Simulation summary

Calculations on Ba2CaOsO6 [Fm-3m] ((111) biaxial strain, ε = +2.25%) with PET-OMat-S (machine-learned potential) yield a volume of 15.5 Å³ per atom. In the lab, unstrained Ba2CaOsO6 (Fm-3m) shows a volume of 14.60 Å³/atom (diffraction).
Calculations on In2PSb [P3m1] with SevenNet-l3i5 (machine-learned potential) yield a volume of 31.6 Å³ per atom.
With GGA-PBE, we obtain for TaNb2N3 [Immm] a density of states within about 0.2 eV of the Fermi level of 0.462 states/eV per atom.
Calculations on Cd5S2Se2Te [I-4m2] with r²SCAN (remark: doubtful) yield a hole mass (harmonic mean over directions) of 0.296 m_e.